First-principles data

AsNb₁₀Sn₃Ta₂ (space group Pmmm), Mg substituting for Sn (next to 10 Nb and 2 Ta), on 1 of 6 sublattice sites
functional: optB88-vdW
D(E) averaged from about 0.4 eV below to about 0.4 eV above EF: 1.058 states/eV per atom

CGa₆Nb₁₀ (space group P3̄1m), vanadium substituting for Nb (site 1 of 3), on 1 of 30 sublattice sites
functional: GGA-PBEsol
D(E) averaged from about 0.4 eV below to about 0.4 eV above EF: 0.576 states/eV per atom

Ga₄Ni₃Y₂Zn (space group P4̄m2), neutral Zn antisite on the Ni site (4-fold site), calculated in a cell of 30 atoms
functional: r²SCAN
D(E) averaged from about 0.4 eV below to about 0.4 eV above EF: 0.541 states/eV per atom

YNiO3 (space group Pnma)
functional: r²SCAN
D(E) averaged from about 0.4 eV below to about 0.4 eV above EF: 0.127 states/eV per atom
spin polarization near the Fermi level: 98.81 %
maximum spin magnetic moment on a single atom: 0.966 μ_B
experiment: YNiO3 (monoclinic distorted perovskite, insulating state, P21/c): ordered moment = 1.4 μB (powder, for Ni)

B2 IrAl (space group Pm-3m), Mo substituting for Ir, 12.5% Mo
functional: GGA-PBEsol
D(E) averaged from about 0.4 eV below to about 0.4 eV above EF: 0.370 states/eV per atom

Ga₄Ir₂Sc (space group R3̄m), neutral Ir antisite on the Ga site (10-fold site), calculated in a cell of 49 atoms
functional: HSE
D(E) averaged from about 0.4 eV below to about 0.4 eV above EF: 0.323 states/eV per atom

InNi₃ (space group P6₃/mmc), Y substituting for In, on 1 of 6 sublattice sites
functional: r²SCAN
D(E) averaged from about 0.4 eV below to about 0.4 eV above EF: 0.844 states/eV per atom
net spin magnetic moment per cell: 3.887 μ_B
maximum spin magnetic moment on a single atom: 0.272 μ_B

D03 Mg₃Y, neutral Mg vacancy defect (next to 8 Mg), calculated in a cell of 32 atoms
functional: GGA-PBEsol
D(E) averaged from about 0.4 eV below to about 0.4 eV above EF: 0.534 states/eV per atom

AuBi₂Cu₅Sn₄ (space group P3m1)
functional: BEEF-vdW
D(E) averaged from about 0.4 eV below to about 0.4 eV above EF: 0.398 states/eV per atom

Co₂PdY₄ (space group C2/m)
functional: HISS
D(E) averaged from about 0.4 eV below to about 0.4 eV above EF: 0.411 states/eV per atom

Ag₄Cu₃Pt (space group Pmmm)
functional: HSE
D(E) averaged from about 0.4 eV below to about 0.4 eV above EF: 0.205 states/eV per atom

cubic Al₃Pu, neutral Pu antisite on the Al site, calculated in a cell of 32 atoms
functional: HSE
remark: not the ground state
D(E) averaged from about 0.4 eV below to about 0.4 eV above EF: 0.391 states/eV per atom
spin polarization near the Fermi level: 7.39 %
net spin magnetic moment per cell: 47.16 μ_B
maximum spin magnetic moment on a single atom: 5.147 μ_B

PZr (space group R3m), neutral Zr self-interstitial, calculated in a cell of 28 atoms
functional: HSE12s
D(E) averaged from about 0.4 eV below to about 0.4 eV above EF: 0.271 states/eV per atom

Hf₃N₄Sc (space group Pm3̄m), neutral N vacancy defect (next to 4 Hf and 2 Sc), calculated in a cell of 32 atoms
functional: HSE
D(E) averaged from about 0.4 eV below to about 0.4 eV above EF: 0.260 states/eV per atom

Fe3Al (space group Fm-3m)
functional: r²SCAN
D(E) averaged from about 0.4 eV below to about 0.4 eV above EF: 0.767 states/eV per atom
spin polarization near the Fermi level: -55.53 %
maximum spin magnetic moment on a single atom: 2.589 μ_B
experiment: ordered moment = 2.14 μB (for Fe, Fe I site)

Sr2Zn4InAl3 (space group P-4m2), neutral Al-on-Zn antisite (site 1 of 3), 30-atom cell
functional: BEEF-vdW
D(E) averaged from about 0.4 eV below to about 0.4 eV above EF: 0.362 states/eV per atom

Pt13Ni3 (space group Amm2)
functional: r²SCAN
D(E) averaged from about 0.4 eV below to about 0.4 eV above EF: 1.122 states/eV per atom
spin polarization near the Fermi level: -29.88 %
maximum spin magnetic moment on a single atom: 1.150 μ_B

CGe₁₀Si (space group Cm)
functional: GFN1-xTB (tight binding)
D(E) averaged from about 0.4 eV below to about 0.4 eV above EF: 0.107 states/eV per atom

Cu₅Mg (space group F4̄3m), Zn substituting for Mg, on 1 of 4 sublattice sites
functional: HSE
D(E) averaged from about 0.4 eV below to about 0.4 eV above EF: 0.260 states/eV per atom

MoNb₂TaW₁₂ (space group Fmmm)
functional: HSE
D(E) averaged from about 0.4 eV below to about 0.4 eV above EF: 0.330 states/eV per atom

BPtRh₂Sc (space group P4/mmm)
functional: r2SCAN+SOC
D(E) averaged from about 0.4 eV below to about 0.4 eV above EF: 0.145 states/eV per atom

ordered ScP₀.₅As₀.₅ (space group R3̄m)
functional: r2SCAN+D3(BJ)
D(E) averaged from about 0.4 eV below to about 0.4 eV above EF: 0.117 states/eV per atom

Pd₅PtY₂ (space group Pbam), neutral Pt antisite on the Y site, calculated in a cell of 32 atoms
functional: LDA
D(E) averaged from about 0.4 eV below to about 0.4 eV above EF: 0.676 states/eV per atom

Hf4PtSe6Te4 (space group P3m1), neutral Pt-on-Se antisite (site 4 of 6), 45-atom cell
functional: rVV10
D(E) averaged from about 0.4 eV below to about 0.4 eV above EF: 0.220 states/eV per atom

Co₂Fe₆NiPt (space group P4mm), Al substituting for Fe (next to 8 Fe), 8.33% Al substitution
functional: optPBE-vdW
D(E) averaged from about 0.4 eV below to about 0.4 eV above EF: 0.874 states/eV per atom
spin polarization near the Fermi level: -51.95 %
net spin magnetic moment per cell: 36.59 μ_B
maximum spin magnetic moment on a single atom: 2.761 μ_B

Cu₅Pd₃ (space group Cmmm), neutral interstitial O, calculated in a cell of 32 atoms
functional: HSE
D(E) averaged from about 0.4 eV below to about 0.4 eV above EF: 0.226 states/eV per atom

Al₃IrTi₂ (space group P6₃/mmc), neutral Ir antisite on the Ti site, calculated in a cell of 36 atoms
functional: r²SCAN
D(E) averaged from about 0.4 eV below to about 0.4 eV above EF: 0.668 states/eV per atom
spin polarization near the Fermi level: 9.85 %
net spin magnetic moment per cell: 5.914 μ_B
maximum spin magnetic moment on a single atom: 0.783 μ_B

RhPt3Al4 (space group R3), neutral Rh vacancy, 32-atom cell
functional: MS-B86bl
D(E) averaged from about 0.4 eV below to about 0.4 eV above EF: 0.373 states/eV per atom

Pd₅SSc (space group P4/mmm), neutral S vacancy defect, calculated in a cell of 28 atoms
functional: optB88-vdW
D(E) averaged from about 0.4 eV below to about 0.4 eV above EF: 0.391 states/eV per atom

Pt₃Se₈Ti (space group P3̄m1), neutral Se vacancy defect (site 2 of 4), calculated in a cell of 36 atoms
functional: GFN1-xTB (tight binding)
remark: doubtful: the average over energy may be far from the value at the Fermi level itself, and can even change the other way
D(E) averaged from about 0.4 eV below to about 0.4 eV above EF: 0.759 states/eV per atom

AlCu₂Pt (space group I4̄m2), Ge substituting for Al, on 1 of 8 sublattice sites
functional: r²SCAN
D(E) averaged from about 0.4 eV below to about 0.4 eV above EF: 0.335 states/eV per atom

Ba₃Ir₂O₉Sc (space group P3̄m1), K substituting for Ba (site 1 of 2), on 1 of 6 sublattice sites
functional: r²SCAN
D(E) averaged from about 0.4 eV below to about 0.4 eV above EF: 0.585 states/eV per atom
spin polarization near the Fermi level: 0.18 %
net spin magnetic moment per cell: 0.144 μ_B
maximum spin magnetic moment on a single atom: 0.024 μ_B